With DFT (PBEsol), we obtain for ReSb4 in No. 2 an average volume per atom of 26.0 Å³ per atom.
Calculations on AuGaBr4 in No. 12 with PBE+D3(BJ) yield an incompressibility of 14 GPa.
Calculations on TaWC in No. 156 (lattice parameters set to HfWC values) with PET-OMAD-S (machine-learned potential) yield an elastic stiffness constant C44 of 67.65 GPa, a νH of 0.305, a longitudinal wave speed cL in a polycrystal of 4.654 km/s, a polycrystalline transverse sound velocity of 2.465 km/s and a Debye characteristic temperature from elastic data of 342.4 K.
With PET-MAD-S 1.6+D3(BJ) (machine-learned potential), we obtain for ordered InSe0.5S0.5 in No. 164 an incompressibility of 32 GPa.
Calculations on Pd3GaBiS2 in R-3m (+3% biaxial strain in the (10-10) plane) with SevenNet-l3i5 (machine-learned potential) yield an average volume per atom of 19.7 Å³ per atom.
With EAM (force field), we obtain for Ti2AlCu in No. 123 a frequency of the lowest Γ-point optical mode (negative values denote imaginary frequencies) of 138.9 cm-1.
Calculations on PTaO4 in No. 63 with HSEsol yield a calculated electronic band gap of 0.00 eV.
With PET-MAD-S 1.6 (machine-learned potential), we obtain for mullite-type Bi2Al4O9 ((001) biaxial strain, ε = -1%) an average volume per atom of 11.7 Å³ per atom. Experiment gives unstrained Bi2Al4O9 (Pbam) a volume of 11.87 Å³/atom (diffraction).
Calculations on TaNb3C3 in No. 160 ((0001) biaxial strain, ε = +1.5%) with DFT (PBE) yield an average volume per atom of 12.8 Å³ per atom.
With MACE-MPA-0+D3(BJ) (machine-learned potential), we obtain for Al2GeO5 in No. 62 a frequency of the lowest Γ-point optical mode (negative values denote imaginary frequencies) of 79.22 cm-1.
Calculations on Ru11Rh in No. 38 ((010) biaxial strain, ε = +2.4%) with PET-OMat-S (machine-learned potential) yield a strain-induced change in total energy of 30.09 meV atom⁻¹ and a ⟨σ∥⟩ (tension positive) of 14.01 GPa.
Calculations on ordered GaSe0.75S0.25 in No. 156 ((0001) biaxial strain, ε = -3%) with DFT-LDA yield a CBM effective mass of 0.44 m₀.
Calculations on GaAlO3 in No. 167 with HSEsol yield a calculated electronic band gap of 4.73 eV. In the lab, GaAlO3 (alloy, R-3c) shows a band gap of 6.45 eV (film, XPS energy-loss onset).
Calculations on ordered InAs0.5Sb0.5 in No. 99 (starting from the P4mm structure) with r2SCAN meta-GGA yield an a of 5.742 angstrom, a c-axis lattice parameter of 12.91 angstrom, a volumetric mass density of 6.655 g cm⁻³, a nearest-neighbor distance averaged over all atoms of 2.810 angstrom and a d_min(In–any atom) of 2.871 angstrom.
With DFT (PBEsol), we obtain for Cr in Im-3m a density of states within about 0.2 eV of the Fermi energy of 0.695 states/eV per atom, a mean Fermi velocity ⟨vF⟩ of 5.324 10⁵ m/s, an arithmetic mean of the Voigt and Reuss shear moduli of 143.8 GPa, a Hill-averaged Young's modulus of 369.2 GPa, an elastic stiffness constant C11 of 549.6 GPa and an elastic stiffness constant C12 of 151.1 GPa. In experiments on it, the shear modulus is 117 GPa (bcc), the Young's modulus is 279 GPa (300 K, bulk), the C11 is 350 GPa (single crystal, 293 K) and the C12 is 67.8 GPa (single crystal, 293 K).
With DFT-LDA, we obtain for InAu2PbSn2 in R3m an average volume per atom of 24.6 Å³ per atom.
With DFT (PBE), we obtain for a sheet of Fe2AsCl (-0.8% uniaxial strain along a shortest lattice vector) (remark: doubtful) a work function of 5.11 eV.
Calculations on ScZnAlO4 in No. 160 ((0001) biaxial strain, ε = -3.6%) with PW91 (remark: doubtful) yield a direction-averaged hole mass mh (harmonic mean) of 1.918 m₀.
Calculations on YScInN3 in No. 156 with DFT (PBEsol) yield an ε(0) of 45.7.
With PBE+U, we obtain for KMnBO3 in No. 194 an a of 5.378 angstrom and a c-axis lattice parameter of 5.896 angstrom.
Calculations on Hf5CN4 in No. 12 with PET-MAD-S 1.6 (machine-learned potential) yield an arithmetic mean of the Voigt and Reuss shear moduli of 146.1 GPa, a Hill-averaged Young's modulus of 360.0 GPa, a νH of 0.232, a longitudinal wave speed cL in a polycrystal of 5.572 km/s, a polycrystalline transverse sound velocity of 3.291 km/s and a Debye characteristic temperature from elastic data of 476.4 K.
Calculations on a sheet of V2S3Se (on the lattice of Sn2S3Se) with DFT-LDA yield a magnetic moment of 0.33 Bohr magnetons per atom.
With PET-OMat-S (machine-learned potential), we obtain for ordered Hf0.25Zr0.75O2 in No. 115 an average volume per atom of 11.5 Å³ per atom.
Calculations on Zr3Si3N8 in No. 146 (-1% uniaxial deformation along [0001]) with MACE-MPA-0+D3(BJ) (machine-learned potential) yield an average volume per atom of 11.5 Å³ per atom.
Calculations on KI in Fm-3m with PBE+SOC yield a direction-averaged hole mass mh (harmonic mean) of 0.946 m₀.
With SevenNet-0 (machine-learned potential), we obtain for ordered CdS0.5Se0.5 in No. 187 ((0001) biaxial strain, ε = +2.4%) a strain-induced change in total energy of 7.705 meV atom⁻¹ and a ⟨σ∥⟩ (tension positive) of 2.215 GPa.
With PET-OMat-S (machine-learned potential), we obtain for K2PtSeS in Pmmm (-1.6% biaxial strain in the (001) plane) a strain-induced change in total energy of 4.072 meV atom⁻¹ and a ⟨σ∥⟩ (tension positive) of -1.570 GPa.
Calculations on ThAu2 in No. 191 (under 4.5 GPa) with r2SCAN meta-GGA yield an average volume per atom of 21.9 Å³ per atom. Experiment gives ThAu2 (P6/mmm) at ambient pressure a volume of 22.25 Å³/atom (diffraction).
With DFT (PBE), we obtain for Fe7Ru in No. 229 a magnetic moment of 2.11 Bohr magnetons per atom.
With r2SCAN meta-GGA, we obtain for LaCo2B2 in No. 139 ((001) biaxial strain, ε = +1.6%) an out-of-plane strain ε⊥ for the (001) orientation of -1.221 %.
Calculations on Sr2HfPbO6 in No. 225 with MACE-MPA-0 (machine-learned potential) (remark: without LO-TO splitting) yield a maximum zone-center phonon frequency (no LO-TO splitting) of 775 cm-1.
Calculations on willemite-II Si3N4 in I-43d (+0.5% biaxial strain in the (111) plane) with DFT (PBE) (remark: doubtful) yield a CBM effective mass of 0.70 m₀. As measured, Si3N4 (amorphous) has an electron mass of 0.5 m_e (film, approximate value).